{"formula": "trigonal Cd5HgS2Te4", "sg": "P3m1", "xc": "Stillinger-Weber (force field)", "elastic stiffness coefficient c44 [GPa]": 20.71, "νH": 0.294, "speed of sound (longitudinal, polycrystalline) [km/s]": 3.584, "transverse elastic wave velocity in the polycrystal [km/s]": 1.936, "elastic-constant Debye temperature TD [K]": 205.5}
{"formula": "trigonal HfS2SnTe2", "sg": "P3m1", "xc": "rev-vdW-DF2", "DOS near EF (about ±0.2 eV) [states/eV per atom]": 0.298}
{"formula": "rhombohedral In5N3P2", "sg": "R3m", "xc": "HISS", "calculated band gap [eV]": 0.00}
{"formula": "MgP4O8", "sg": "P-1", "xc": "MACE-MPA-0 (machine-learned potential)", "remark": "without LO-TO splitting", "highest optical phonon frequency at Γ [1/cm]": 1107}
{"formula": "monoclinic Au2CdSSeSnTe2", "sg": "Cm", "xc": "PET-MAD-S 1.6 (machine-learned potential)", "lowest q = 0 optical phonon frequency ν_opt (minus sign if imaginary) [1/cm]": -31.13}
{"formula": "monoclinic Hf3S8Zr", "sg": "P2/m", "xc": "DFT-LDA", "remark": "doubtful: it includes the strain energy of another functional's geometry", "E_f [eV per atom]": -1.60}
{"formula": "tetragonal Al4Cu2Fe", "sg": "I4/mmm", "xc": "HSE03", "mean atomic volume [Å^3/atom]": 13.8}
{"formula": "zinc-blende HgS", "xc": "GGA-PBEsol", "mean atomic volume [Å^3/atom]": 25.6, "measured": "volume 25.05 Å³/atom (diffraction)"}
{"formula": "trigonal Ca2CdO3", "sg": "P-3m1", "xc": "HSE", "calculated band gap [eV]": 3.85}
{"formula": "monoclinic Hf2S5SeTi", "sg": "Cm", "case": "+3% [100] uniaxial strain", "xc": "HSE06+D3(BJ)", "lowest q = 0 optical phonon frequency ν_opt (minus sign if imaginary) [1/cm]": 52.53}
{"formula": "HfN", "sg": "P63/mmc", "xc": "r²SCAN", "remark": "doubtful: two programs disagree under PBEsol", "mean NN distance [Å]": 2.259, "length of lattice vector c [Å]": 5.415}
{"formula": "monoclinic CdIn3Mg2Sc6", "sg": "C2/m", "xc": "SOGGA11", "E_f [eV per atom]": -0.35}